First-principles data

We ran DD-RSH-CAM on K4Cu2AsSb in Amm2 (-2% uniaxial strain along [100]) and found that its calculated minimum direct band gap is 2.233 eV. When La2OSeF2 in R-3m (at 12 GPa) is calculated with HSE06, the calculated minimum direct band gap is 4.290 eV. When triclinic C11H24Cl6Ga2Te2 in P-1, No. 2 is calculated with r2SCAN0, the calculated minimum direct band gap is 6.028 eV. We ran optB88-vdW on tetragonal KAlSiO4 in I-4, No. 82 and found that its calculated minimum direct band gap is 4.619 eV. We ran evGW0@r2SCAN on tetragonal Cu2MoTe4 in I-42m, No. 121 and found that its calculated minimum direct band gap is 1.052 eV. We ran HSE06 on rhombohedral AlB3As4 in R3m, No. 160 (under uniaxial strain of +3% in the [1-100] direction) and found that its calculated minimum direct band gap is 1.331 eV, its strain energy E_s is 9.762 meV per atom and its stress along the uniaxial loading direction (positive for tension) is 6.566 GPa. When stannite Cu2ZnSiTe4 in I-42m, No. 121 is calculated with B3LYP, the calculated minimum direct band gap is 1.462 eV. Experiment gives Cu2ZnSiTe4 (I-42m) a band gap of 1.47 eV (stannite, 300 K, direct). When monoclinic ZnCdNbN3 in Cm, No. 8 is calculated with LAK, the calculated minimum direct band gap is 2.495 eV. When tetragonal Sr2ScTaO6 in P4/mmm, No. 123 (under uniaxial strain of +1.5% in the [001] direction) is calculated with rSCAN, the calculated minimum direct band gap is 1.914 eV. When triclinic C18H16N2O4 in P-1, No. 2 (pressure: 1.5 GPa) is calculated with HISS, the calculated minimum direct band gap is 3.774 eV and the m_h* (harmonic average over directions) is 2.628 mₑ. We ran HSE06 on monoclinic In3Al2Sb3As2 in Cm, No. 8 (+2% biaxial strain in (001), no Poisson relaxation) and found that its calculated minimum direct band gap is 0.603 eV, its strain energy E_s is 9.578 meV per atom and its average in-plane stress (σ_xx + σ_yy)/2 (tensile > 0) is 2.342 GPa. We ran MGGAC on rhombohedral IrBO3 in R-3c, No. 167 and found that its calculated minimum direct band gap is 2.756 eV. When wurtzite MgTe in P63mc (+5.4% shear strain between [1-100] and [11-20]) is calculated with HSE06, the calculated minimum direct band gap is 3.177 eV, the m_h* (harmonic average over directions) is 0.538 mₑ, the strain energy E_s is 3.949 meV per atom and the shear stress σ_s is 0.697 GPa. When unstrained MgTe (β, wurtzite, P63mc) is measured, the band gap is 3.49 eV (direct). We ran r2SCAN+D4 on monoclinic C12H6Se6 in C2/c, No. 15 (pressure: 6 GPa) and found that its calculated minimum direct band gap is 0.765 eV. When rhombohedral CaAgTeCl in R-3m, No. 166 is calculated with HSE06+D3, the calculated minimum direct band gap is 2.606 eV and the m_h* (harmonic average over directions) is 0.514 mₑ. We ran vdW-DF2 on rhombohedral SrPdSb2O6 in R3, No. 146 and found that its calculated minimum direct band gap is 0.609 eV. We ran HSE06 on Mg2Pb2S3Se in Cmm2 and found that its calculated minimum direct band gap is 1.940 eV and its m_h* (harmonic average over directions) is 0.516 mₑ. We ran HSE06 on rhombohedral Ge3Si3N8 in R3, No. 146 and found that its calculated minimum direct band gap is 4.755 eV. When hexagonal CsY2TlTe4 in P-6m2, No. 187 (+2.4% biaxial strain in (0001), no Poisson relaxation) is calculated with HSE12, the calculated minimum direct band gap is 2.883 eV. We ran HSE06 on HgZn4S5 in I-4 and found that its calculated minimum direct band gap is 2.547 eV and its m_h* (harmonic average over directions) is 0.376 mₑ. When rhombohedral calcium stannate (CaSnO3) in R-3, No. 148 is calculated with DD-r2SCANH, the calculated minimum direct band gap is 6.333 eV. When trigonal LaLuSc2Se6 in P3m1, No. 156 (under uniaxial strain of -4.5% in the [1-100] direction) is calculated with rev-vdW-DF2, the calculated minimum direct band gap is 1.118 eV. When orthorhombic InAl5P6 in C222, No. 21 (ε_biax = -1.5% in the (001) plane) is calculated with HSE06@PBE, the calculated minimum direct band gap is 2.376 eV. We ran rVV10 on tetragonal C3H9In in P4_2/n, No. 86 (pressure: 4.5 GPa) and found that its calculated minimum direct band gap is 3.660 eV. We ran DD-r2SCANH on CAl4Cl6O in R3m (at 2 GPa) and found that its calculated minimum direct band gap is 4.372 eV. When orthorhombic potassium peroxide (KO) in Cmce, No. 64 (under uniaxial strain of -0.75% in the [100] direction) is calculated with B1WC, the calculated minimum direct band gap is 3.942 eV. We ran evGW0@r2SCAN on monoclinic Sr2PbH8 in C2/m, No. 12 and found that its calculated minimum direct band gap is 3.302 eV. We ran HSE06+D3(BJ) on Te2O3F2 in P-1 (+2.4% uniaxial strain along [100]) and found that its calculated minimum direct band gap is 4.803 eV and its median optical transition energy is 8.367 eV. We ran HSE06 on triclinic Pb2Cd2SnSe5 in P-1, No. 2 (pressure: 4 GPa) and found that its calculated minimum direct band gap is 1.323 eV. We ran HSE06 on hexagonal BaAlBO3F2 in P6_3/m, No. 176 (pressure: 12 GPa) and found that its calculated minimum direct band gap is 9.119 eV. When BaAlBO3F2 (P-62c) at ambient pressure is measured, the optical gap is 7.52 eV (UV absorption edge). We ran GLLB-SC on SrGeP2O8 in C2/m (-1.2% biaxial strain in the (001) plane) and found that its calculated minimum direct band gap is 7.707 eV. When cubic hafnium silicate (HfSiO4) in F-43m, No. 216 (under uniaxial strain of +2.4% in the [110] direction) is calculated with AM05, the calculated minimum direct band gap is 5.340 eV.